Simulation summary

We ran LDA on a 2D sheet of HfPtSe4 (C2/m) (1 layer thick) and found that its calculated smallest direct gap is 0.728 eV.

When orthorhombic perovskite SrZrO3 (Pnma) is calculated with HSE06@PBE, the calculated smallest direct gap is 5.687 eV.

When a 2D sheet of hexagonal MoTe2 (layer count 3) is calculated with HSE06@PBE, the calculated smallest direct gap is 1.485 eV. Measurements on bulk MoTe2 (P63/mmc) find a smallest direct gap of 1.03 eV (room-temperature photoluminescence).

We ran r²SCAN on the (110) surface of SnPtTe4 (Imma) (11.4 Å film) and found that its calculated smallest direct gap is 0.215 eV.

We ran PBE on ordered AlP0.5As0.5 (R3m) and found that its calculated smallest direct gap is 2.096 eV.

When the (11-20) surface of K4SeTe (R-3m) (11.1 Å film) is calculated with PBE, the calculated smallest direct gap is 1.862 eV.

We ran HSE06@PBE on the (11-20) facet of ordered Cd0.5Zn0.5Se (P3m1) (t_film = 4.1 Å) and found that its calculated smallest direct gap is 3.301 eV. Experiment gives bulk Cd0.5Zn0.5Se (alloy, F-43m) a band gap of 2.1 eV (experimental value quoted from Adachi's 2009 compilation).

When ordered GeS0.5Te0.5 (Cm) is calculated with HSE06, the calculated smallest direct gap is 1.061 eV.